Within DFT-PBEsol, ordered YNiCuZn₀.₅Cd₀.₅ (Pm, no. 6) (1 + 1 superlattice) is found to have an average volume per atom of 17 A^3/atom.

Within DFT (LDA), Ti₃Al (trititanium aluminide) (P6₃/mmc, no. 194) (remark: doubtful: it includes the strain energy of another functional's geometry) is found to have an E_form of -0.3 eV per atom. Measurements on it find a formation enthalpy of -96 kJ/mol.